Calculated properties

SevenNet-0+D3(BJ) (machine-learned potential) gives CaZrO3 (R3c) a cell volume per atom of 13.4 Å3/atom. In the lab, CaZrO3 (Pm-3m) shows a volume of 12.99 Å³/atom (diffraction).
r²SCAN+rVV10 gives Y<sub>2</sub>CuZnAs<sub>2</sub>O<sub>2</sub> (P-4m2) a D(E) averaged from about 0.2 eV below to about 0.2 eV above E<sub>F</sub> of 0.183 states/eV per atom.
PET-OMAD-S (machine-learned potential) gives Cu2CaGeS4 (I-42m) a VRH shear modulus G of 19.44 GPa, a Young's modulus (Voigt–Reuss–Hill average) of 52.93 GPa, an elastic stiffness c11 of 109.9 GPa, an elastic stiffness c12 of 70.07 GPa, an elastic stiffness c13 of 56.91 GPa and an elastic stiffness c33 of 55.58 GPa.
HISS gives MgSiO<sub>3</sub> post-perovskite (Cmcm) ([010]–[100] shear strain: +3.38%) a calculated E<sub>gap</sub> of 8.62 eV. In the lab, unstrained MgSiO3 (enstatite, Pbca) shows a band gap of 8.8 eV (300 K, normal-incidence specular reflectance).
HSE06 gives HfAuLi<sub>2</sub> (F-43m) (same cell size and shape as HfAuZn<sub>2</sub>) a D(E) averaged from about 0.2 eV below to about 0.2 eV above E<sub>F</sub> of 1.157 states/eV per atom and a ⟨v<sub>F</sub>⟩ of 1.919 10⁵ m/s.
HISS predicts that Al<sub>2</sub>O<sub>3</sub> (Pnma) (remark: doubtful: the cells may differ in a second way, such as a distortion that only some of them made, so their differences needn't come from the stated change) has a calculated E<sub>g</sub>^dir of 6.679 eV. In experiments on Al2O3 (α (sapphire), R-3c), the band gap is 8.8 eV.
r²SCAN gives NbCo<sub>4</sub>Al (F-43m) (uniaxial [001] strain of +1.5%) (remark: without LO-TO splitting) a top zone-centre optical mode of 396 cm^-1.
PET-MAD-S 1.6 (machine-learned potential) gives NiAs-type MgTe (P6<sub>3</sub>/mmc) (ε<sub>biax</sub> = +1.5% in the (0001) plane, all other strains zero) an E<sub>strained</sub> − E<sub>unstrained</sub> of 4.402 meV per atom and a direction-averaged in-plane stress σ<sub>ip</sub> (positive for tension) of 1.741 GPa.
r²SCAN predicts that SnZrSi<sub>2</sub>O<sub>7</sub> (C2) (same cell size and shape as SnZrGe<sub>2</sub>O<sub>7</sub>) has a min. optical phonon freq. at Γ (imag. as negative) of -42.62 cm^-1.
HSE06 gives Ge2BiSbSe5 (Cm) a calculated E<sub>gap</sub> of 0.36 eV.
LDA predicts that CsKAuBi (Ama2) has a formation energy referenced to the Cmcm phases of Cs<sub>2</sub>AuBi and K<sub>2</sub>AuBi of 18.33 meV per atom.
HSE06 gives LiTlZrF<sub>6</sub> (P312) (ε<sub>biax</sub> = +3% in the (0001) plane, all other strains zero) a calculated E<sub>g</sub>^dir of 7.048 eV.
r²SCAN gives Cs<sub>3</sub>Li<sub>2</sub>I<sub>5</sub> (Imm2) a formation energy from the elements of -1.75 eV atom⁻¹.
WC predicts that CsF<sub>3</sub> (R-3m) has a cell volume per atom of 19.1 Å3/atom.
HSE06 gives RbCl (P6<sub>3</sub>/mmc) a calculated E<sub>gap</sub> of 5.79 eV. Experiment gives RbCl (rocksalt, Fm-3m) a band gap of 8.2 eV (80 K, direct, Γ15(3/2)-Γ1 interband threshold, optical absorption).
PBEsol predicts that Ba2SrSb2AsP3 (Cm) has a formation energy from the elements of -0.67 eV atom⁻¹.